Simulation summary

According to PBE0, Rb2BeF4 (rubidium tetrafluoroberyllate) (Pnma) has a formation energy per atom of -3.19 eV/atom.

At the r2SCAN with spin-orbit coupling level, CaBi2Te2S2 (R-3m) shows a r²SCAN bandgap E_g with SOC of 0.23 eV.

According to DFT-r2SCAN, CuGaF6 (R-3) (element: Li) has an average binding energy E_b of Li in the voids of the host lattice of 5.13 eV/atom, a V_avg for Li intercalation of 5.13 V, a ΔV/V_0 on Li insertion of 13.1 %, an inserted Li per f.u. of 1 and a decomposition energy after filling with lithium (negative if stable) of 39 meV atom⁻¹.

At the r2SCAN+rVV10 level, Nb2Br7F3 (C2) shows an average volume per atom of 28.2 Å³ per atom.

According to DFT-HSE06, BeAlBO4 (R3) has a formation energy per atom of -2.83 eV/atom.

According to r2SCAN+rVV10, NaFePdF6 (P312) has a magnetization M of 0.33 μB/atom.

According to r2SCAN+U+rVV10, VO(OH) (Pmn21) has a largest atom-resolved magnetic moment of 1.56 Bohr magnetons.

According to r2SCAN+rVV10, KMo3Se3 (P6_3/m) has a magnetization M of 0.00 μB/atom.

At the DFT-r2SCAN level, CsK2CuO2 (I4/mmm) shows a formation energy per atom of -1.18 eV/atom.

According to DFT-HSE06, Cr(SO4)F (C2/c) has a decrease in HSE06 E_g on switching to the FM configuration of 0.66 eV and a HSE06 band gap E_g for ferromagnetic ordering of 4.05 eV.

According to DFT-r2SCAN, Cr2SiO4 (Fddd) has a magnetization M of 0.00 μB/atom.

At the DFT-r2SCAN level, LiMgAlH6 (P2) shows a magnetization M of 0.00 μB/atom.

At the DFT-r2SCAN level, K3Cr4S8 (R3m) shows a formation energy per atom of -1.18 eV/atom.

At the DFT-HSE06 level, Sc5Rh3S12 (P-1) shows a calculated lowest direct bandgap of 1.97 eV.

As measured, FePS3 (C2/m) has a volume of 19.57 Å³/atom (diffraction). At the r2SCAN+rVV10 level, FePS3 (iron phosphorus trisulfide) (C2/m) shows an average volume per atom of 19.4 Å³ per atom.

At the constrained RPA (on r2SCAN's bands without spin) level, Cs2CoO3 (C2/m) (bands: r2scan) shows a constrained-RPA on-site interaction U for the frontier d manifold of 4.2 eV, a constrained-RPA Hund's rule coupling in the frontier d manifold of 0.33 eV, a U/W (cRPA, frontier d bands) of 1.63 and an energy cost of moving an electron between two ions divided by the hopping broadening of its orbitals of 2.97.

According to DFT-PBE, Na2Gd2MgS5 (Cmcm) has an average volume per atom of 24.4 Å³ per atom.

At the DFT-r2SCAN level, Pb2TiTcO6 (Pnc2) shows a magnetization M of 0.00 μB/atom.

At the DFT-HSE06 level, ThNF (thorium nitride fluoride) (F-43m) shows an average volume per atom of 15.2 Å³ per atom.

According to DFT-r2SCAN, K5Ag3F12 (P-1) (remark: the magnetic order is undecided) has a magnetization M of 0.00 μB/atom.

At the r2SCAN+D4 level, Ag2PSe3 (silver hexaselenohypodiphosphate) (P-1) shows a formation energy per atom of -0.13 eV/atom.

According to r2SCAN+U, CoB2O4 (I-4) has a calculated lowest direct bandgap of 3.92 eV.

At the DFT-PBE level, TiMn2Pt (F-43m) shows an average volume per atom of 13.9 Å³ per atom.

According to DFT-PBE, Ca2ZnAs2 (Ibam) has an average volume per atom of 24.1 Å³ per atom.